DFT (PBE) gives CdZn3S2Te2 (space group P-4m2) ((001) plane strained biaxially by +1.6%) an effective mass of electrons of 0.09 m_e. PW91 predicts that HfTi2Ta3N6 (space group Pmm2) (uniaxial strain ε = +0.75% along [001]) has a DOS within ~0.4 eV of EF of 0.419 states/eV per atom. r2SCAN meta-GGA predicts that Tl6MnO4 (space group P63mc) has a net spin moment of 0.46 μB per atom. PET-OMat-S (machine-learned potential) gives rhodium germanide (space group F-43m) a relative energy E_rel (reference: Pm-3m structure) of 294.8 meV atom⁻¹. revPBE gives ordered Zr0.5Hf0.5N (space group P-6m2) (constrained to the ZrTiN2 lattice) a DOS within ~0.2 eV of EF of 0.227 states/eV per atom. r2SCAN meta-GGA predicts that cubic strontium titanate has a calculated band gap of 2.31 eV. Measurements on it find a band gap of 3.3 eV (perovskite). PET-OMAD-S (machine-learned potential) gives KHF2 (space group I4/mcm) (-1.2% biaxial strain in the (110) plane) an energy relative to the unstrained structure of 0.725 meV atom⁻¹ and an average in-plane stress (tensile positive) of -0.737 GPa. WC predicts that Sc2PtCdZn2 (space group Amm2) has a calculated band gap of 0.00 eV.